DFT results

Formula, Space group, Functional, Theoretical density [g/cm3], Mean nearest-neighbor separation [Å], a-axis lattice constant [Å], Cell length c [Å], Average Cs-site bond length (9 nearest neighbors) [Å], experimental value
CsO₃Cl, #160, DFT (r2SCAN), 3.698, 1.838, 6.417, 8.174, 3.260, "density = 3.57 g/cm³ (hexagonal, 298 K), a = 6.424, c = 8.254 Å (298 K, X-ray diffraction)"